Computed values

Q: What does PBEsol give for NbP (I41md) (-2% uniaxial strain along [001])?
A: The lattice constant a is 3.337 Å, the lattice constant c is 11.06 Å, the density is 6.684 g/cm³, the mean distance to the nearest neighbour is 2.506 Å, the shortest distance from Nb to its first shell of neighbours is 2.506 Å and the longest distance from Nb to its first shell of neighbours is 2.523 Å.
Measurements on unstrained NbP (NbAs type, I41md) find a = 3.33, c = 11.38 Å. Measurements on unstrained NbP (tetragonal, I41md) find a density of 6.5 g/cm³ (298 K).

Q: What does PBEsol give for VTa2NbO8 (Pmmm)?
A: The lattice constant a is 2.966 Å, the lattice constant b is 6.754 Å, the lattice constant c is 6.803 Å, the density is 7.720 g/cm³ and the mean distance to the nearest neighbour is 1.999 Å.

Q: What does PBE+U give for LiFeSb2O7 (C2)?
A: The lattice constant a is 6.475 Å, the lattice constant b is 8.812 Å, the lattice constant c is 5.287 Å and the β of the conventional cell is 101.8 °.

Q: What does PBE+D3(BJ) give for ordered W0.5Mo0.5S0.5Se1.5 (P3m1)?
A: The lattice constant a is 3.247 Å, the lattice constant c is 12.58 Å, the density is 7.936 g/cm³ and the mean distance to the nearest neighbour is 2.491 Å.

Q: What does PBE give for DyFeSi2 (Immm)?
A: The lattice constant a is 4.007 Å, the lattice constant b is 8.556 Å and the lattice constant c is 15.33 Å.

Task: estimate the PBE result for willemite-II Si3N4 (I-43d) (+3% biaxial strain in the (111) plane).
Answer: lattice constant a 6.597 Å, density 3.249 g/cm³, mean distance to the nearest neighbour 1.773 Å, shortest distance from N to its first shell of neighbours 1.768 Å, longest distance from N to its first shell of neighbours 1.800 Å and strain normal to the (111) plane -1.144 %
Measurements on unstrained Si3N4 (phase not stated) find a density of 3.18 g/cm³ (whiskers).

Task: estimate the PBE result for Mg6LaPt (Amm2) (under an applied pressure of 1.5 GPa).
Answer: lattice constant a 4.613 Å, lattice constant b 6.075 Å, lattice constant c 13.11 Å, density 4.338 g/cm³, mean distance to the nearest neighbour 2.922 Å and mean distance from the Pt site to its 10 nearest neighbours 2.963 Å

Task: estimate the PBE+D3(BJ) result for TiS2 (P-3m1) (+2% equibiaxial strain in (0001)).
Answer: lattice constant a 3.424 Å, lattice constant c 5.469 Å, density 3.349 g/cm³, mean distance to the nearest neighbour 2.424 Å, shortest distance from Ti to its first shell of neighbours 2.424 Å and longest distance from Ti to its first shell of neighbours 2.424 Å
As measured, unstrained TiS2 (P-3m1) has a density of 3.22 g/cm³ (approximate). As measured, unstrained TiS2 (hexagonal, P-3m1) has a = 3.408, c = 5.7 Å.

Task: estimate the PBEsol result for ScMoGa2 (Pmm2) (+2% equibiaxial strain in (001)).
Answer: lattice constant a 2.915 Å, lattice constant b 4.582 Å, lattice constant c 5.128 Å, density 6.797 g/cm³, mean distance to the nearest neighbour 2.792 Å and shortest distance from Ga to its first shell of neighbours 2.753 Å

Q: What does PBE give for Pr2Fe15Ga2C3 (R-3m)?
A: The lattice constant a is 8.798 Å and the lattice constant c is 12.59 Å.

Q: What does PBE give for Co8Ge5Si3 (R3)?
A: The lattice constant a is 6.434 Å, the lattice constant c is 15.86 Å, the density is 8.049 g/cm³, the mean distance to the nearest neighbour is 2.342 Å, the shortest distance from Co to its first shell of neighbours is 2.320 Å and the longest distance from Co to its first shell of neighbours is 2.893 Å.

Task: estimate the PBEsol result for NbCrGe (P-62m) (+1.5% uniaxial strain along [0001]).
Answer: lattice constant a 6.656 Å, lattice constant c 3.373 Å, density 8.372 g/cm³, mean distance to the nearest neighbour 2.501 Å, shortest distance from Cr to its first shell of neighbours 2.394 Å and longest distance from Cr to its first shell of neighbours 2.942 Å

Task: estimate the PBEsol result for CaIn (Pm-3m).
Answer: lattice constant a 3.797 Å, density 4.700 g/cm³ and mean distance to the nearest neighbour 3.288 Å
As measured, it has a = 3.856 Å (CsCl type).

Q: What does r2SCAN give for Na4CuPdF8 (P-1) (+1.6% equibiaxial strain in (100))?
A: The lattice constant a is 3.237 Å, the lattice constant b is 5.840 Å, the lattice constant c is 9.443 Å, the density is 3.864 g/cm³, the mean distance to the nearest neighbour is 2.035 Å and the shortest distance from Na to its first shell of neighbours is 2.246 Å.

Task: estimate the PBE result for MgS (P63mc).
Answer: lattice constant a 4.033 Å, lattice constant c 19.65 Å, density 2.029 g/cm³, mean distance to the nearest neighbour 2.464 Å, shortest distance from S to its first shell of neighbours 2.461 Å and longest distance from S to its first shell of neighbours 2.470 Å
As measured, MgS (NaCl type, Fm-3m) has a density of 2.66 g/cm³.

Task: estimate the PBE result for TiAgAl2 (Fm-3m).
Answer: lattice constant a 6.411 Å, density 5.287 g/cm³ and mean distance to the nearest neighbour 2.776 Å

Q: What does PBEsol give for ZrMn2 Laves phase?
A: The lattice constant a is 4.857 Å, the lattice constant c is 8.095 Å, the density is 8.075 g/cm³, the mean distance to the nearest neighbour is 2.555 Å, the shortest distance from Mn to its first shell of neighbours is 2.385 Å and the longest distance from Mn to its first shell of neighbours is 2.477 Å.
In the lab, it shows a = 5.039, c = 8.279 Å (MgZn2 type (C14)).

Task: estimate the PBE result for SrCrO2 (P4/mmm).
Answer: lattice constant a 3.976 Å, lattice constant c 3.478 Å, density 5.183 g/cm³ and mean distance to the nearest neighbour 2.151 Å

Q: What does PBE give for 4H-Ge (P63/mmc)?
A: The lattice constant a is 4.069 Å, the lattice constant c is 13.31 Å, the density is 5.056 g/cm³ and the mean distance to the nearest neighbour is 2.488 Å.
As measured, it has a = 3.99, c = 13.107 Å (4-layer polytype, powder X-ray diffraction refinement). As measured, Ge (diamond, Fd-3m) has a density of 5.32 g/cm³ (298 K).

Task: estimate the PBE+U result for Y2Ag3CrF12 (P3).
Answer: lattice constant a 6.307 Å and lattice constant c 6.778 Å

Q: What does PBE give for ordered Ba1.5Sr0.5Bi (Immm) (+1.5% equibiaxial strain in (010))?
A: The lattice constant a is 5.395 Å, the lattice constant b is 5.310 Å, the lattice constant c is 19.29 Å, the density is 5.513 g/cm³, the mean distance to the nearest neighbour is 3.670 Å and the shortest distance from Ba to its first shell of neighbours is 3.653 Å.

Task: estimate the PBE result for RuCo4Si10 (Immm) (-1.5% equibiaxial strain in (001)).
Answer: lattice constant a 3.750 Å, lattice constant b 5.419 Å, lattice constant c 19.34 Å, density 5.219 g/cm³, mean distance to the nearest neighbour 2.319 Å and shortest distance from Co to its first shell of neighbours 2.304 Å

Task: estimate the r2SCAN result for LaIrGe (I41md) (+0.8% strain applied along the [001] axis).
Answer: lattice constant a 4.365 Å, lattice constant c 14.32 Å, density 9.829 g/cm³, mean distance to the nearest neighbour 2.677 Å, shortest distance from Ir to its first shell of neighbours 2.451 Å and longest distance from Ir to its first shell of neighbours 2.465 Å

Q: What does r2SCAN give for CsCl-type CsAu (Pm-3m) (under an applied pressure of 2 GPa)?
A: The lattice constant a is 4.129 Å, the density is 7.780 g/cm³, the mean distance to the nearest neighbour is 3.576 Å, the shortest distance from Cs to its first shell of neighbours is 3.576 Å, the longest distance from Cs to its first shell of neighbours is 3.576 Å and the change in volume is -10.26 %.
In experiments on CsAu (CsCl type, Pm-3m) at ambient pressure, the density is 7.065 g/cm³. In experiments on CsAu (Pm-3m) at ambient pressure, a = 4.262 Å (diffraction).